First-principles data

formula; space group; experiment; method; volume [Å³/atom]
NaMnInCl4; P21/m; -; r2SCAN+U+rVV10; 26.8
Sr2Zn6Sn3; P-62m; -; r2SCAN meta-GGA; 23.0
CaMgCl4; P2/m; -; r2SCAN+rVV10; 24.8
Rb2UPuSe6; Fm-3m; -; r2SCAN+rVV10; 32.0
Li2Ca7TlN2; Cmmm; -; r2SCAN meta-GGA; 26.1
HfMnRuIr; F-43m; -; r2SCAN meta-GGA; 15.6
Y12Fe6Al; Im-3; -; r2SCAN meta-GGA; 24.8
Pt2SnBi2; P21/m; -; r2SCAN+rVV10; 24.9
ZrTi2O6; P1; -; r2SCAN meta-GGA; 10.9
La2ZrRh4Sb3; P-4m2; -; r2SCAN meta-GGA; 21.7
Ba2SrAs; R3m; -; r2SCAN+rVV10; 53.1
Tm6SeO12; R-3; -; r2SCAN meta-GGA; 12.5
ordered MgGa0.5Al0.5; P4/mmm; -; r2SCAN meta-GGA; 18.6
Ni2AgZn3; P4/mmm; -; r2SCAN meta-GGA; 12.9
MgMnInO4; P4122; -; r2SCAN+U; 11.8
Pd5AgGa3; P63/mcm; -; r2SCAN meta-GGA; 14.9
C3H12N12O3; P-1; volume = 9.20 Å³/atom (296 K, diffraction); r2SCAN+rVV10; 8.5
TaRhGe; F-43m; -; r2SCAN meta-GGA; 17.4
Ca2LaRu; Pnma; -; r2SCAN meta-GGA; 31.2
Y2Mn5B4; Fmmm; -; r2SCAN meta-GGA; 12.6
Rb6Ti2O7; P21/c; -; r2SCAN meta-GGA; 21.2
Fe2CoPt5; Pbam; -; r2SCAN meta-GGA; 14.2
NH4Sn(SO4)F; P21/c; -; r2SCAN+rVV10; 11.3
TlBr5; Cm; -; r2SCAN+rVV10; 34.7
YbPdIn2; Cmcm; -; r2SCAN meta-GGA; 22.3
Ni8Ge2As; C2/m; -; r2SCAN meta-GGA; 11.6
Cu2Fe3PdO8; R-3m; -; r2SCAN+U; 10.9
KAg2CeI6; R-3; -; r2SCAN+U; 45.0
Li5GeP3; P21/c; -; r2SCAN meta-GGA; 15.9
Mg3CrAu12; P4/mmm; -; r2SCAN meta-GGA; 17.2
La6Co2Rh; P-31m; -; r2SCAN+rVV10; 31.3
CsMg2P3O10; Pbcn; volume = 14.72 Å³/atom (293 K, diffraction); r2SCAN meta-GGA; 14.8